{"formula": "TaAu5", "sg": "Cmmm, no. 65", "xc": "HSE06", "cell volume per atom [Å³ per atom]": 17.5}
{"formula": "dicesium uranium hexabromide (Cs2UBr6)", "sg": "Fm-3m, no. 225", "xc": "HSE06", "cell volume per atom [Å³ per atom]": 40.9}
{"formula": "PuRhGa", "sg": "P-62m, no. 189", "xc": "SevenNet-0 (machine-learned potential)", "remark": "not the ground state; doubtful: it relaxed to a cell whose proportions differ from the given one's by over 8%", "cell volume per atom [Å³ per atom]": 18.5}
{"formula": "Ga2AlP2As", "sg": "Pmm2", "xc": "r2SCAN", "cell volume per atom [Å³ per atom]": 21.1}
{"formula": "Cd5SnSe4Te2", "sg": "Pmm2, no. 25", "xc": "PBEsol", "cell volume per atom [Å³ per atom]": 24.7}
{"formula": "TiCr2NbO8", "sg": "C222", "case": "at 1.5 GPa", "xc": "r2SCAN", "cell volume per atom [Å³ per atom]": 11.4}
{"formula": "Pd2Zn", "sg": "Pnma, no. 62", "xc": "PET-OMat-S (machine-learned potential)", "cell volume per atom [Å³ per atom]": 14.8}
{"formula": "Sr4CdS5", "sg": "I4/m, no. 87", "xc": "PET-MAD-S 1.6 (machine-learned potential)", "cell volume per atom [Å³ per atom]": 26.1}
{"formula": "Cd2Fe2Ge2N", "sg": "C2/m", "xc": "PBEsol", "cell volume per atom [Å³ per atom]": 15.2}
{"formula": "Ag2CdSnSTe3", "sg": "Cm, no. 8", "case": "Cm order with 50% unlike pairs", "xc": "r2SCAN", "cell volume per atom [Å³ per atom]": 31.4}
{"formula": "Ti2Pt3", "sg": "Cmcm, no. 63", "xc": "r2SCAN", "cell volume per atom [Å³ per atom]": 15.6}
{"formula": "EuCu", "sg": "P63/mmc", "xc": "HSEsol", "cell volume per atom [Å³ per atom]": 29.1}
{"formula": "Nb2CoIrNi8", "sg": "P-4m2, no. 115", "case": "+0.8% uniaxial strain along [100]", "xc": "PBEsol", "cell volume per atom [Å³ per atom]": 11.7}
{"formula": "ordered GaTe0.375Se0.625", "sg": "P3m1, no. 156", "xc": "r2SCAN+D3(BJ)", "cell volume per atom [Å³ per atom]": 26.6}
{"formula": "Al5InP2As4", "sg": "P3m1, no. 156", "case": "+1% uniaxial strain along [1-100]", "xc": "PBEsol", "cell volume per atom [Å³ per atom]": 23.0}
{"formula": "Cr2NbWN4", "sg": "P3m1", "case": "+0.8% biaxial strain in the (0001) plane", "xc": "r2SCAN", "cell volume per atom [Å³ per atom]": 11.3}
{"formula": "Ba2NiPtRu2Ge4", "sg": "P-4m2, no. 115", "case": "+0.75% biaxial strain in the (001) plane", "xc": "PBEsol", "cell volume per atom [Å³ per atom]": 20.4}
{"formula": "C12H12S4", "sg": "P21/c", "case": "at 2 GPa", "xc": "PET-MAD-S 1.6+D3(BJ) (machine-learned potential)", "remark": "doubtful: the cell isn't fully relaxed", "cell volume per atom [Å³ per atom]": 9.0, "observed": "C12H12S4 (P21/c) at ambient pressure: volume = 10.66 Å³/atom (296 K, diffraction)"}
{"formula": "RuOCl2", "sg": "Immm, no. 71", "xc": "vdW-DF2", "cell volume per atom [Å³ per atom]": 19.9}
{"formula": "Ta3Si5Ge", "sg": "C2, no. 5", "xc": "r2SCAN+SOC", "cell volume per atom [Å³ per atom]": 14.7}
{"formula": "TiSn3S7Se", "sg": "R3m, no. 160", "case": "+2% uniaxial strain along [0001]", "xc": "PET-MAD-S 1.6 (machine-learned potential)", "cell volume per atom [Å³ per atom]": 23.6}
{"formula": "BaMgAgGa", "sg": "R3m", "xc": "r2SCAN", "cell volume per atom [Å³ per atom]": 28.4}
{"formula": "PbCr2O5", "sg": "P21/m, no. 11", "xc": "r2SCAN", "remark": "not the ground state", "cell volume per atom [Å³ per atom]": 13.1}
{"formula": "SrPdCl6", "sg": "R-3, no. 148", "xc": "PBEsol", "cell volume per atom [Å³ per atom]": 24.9}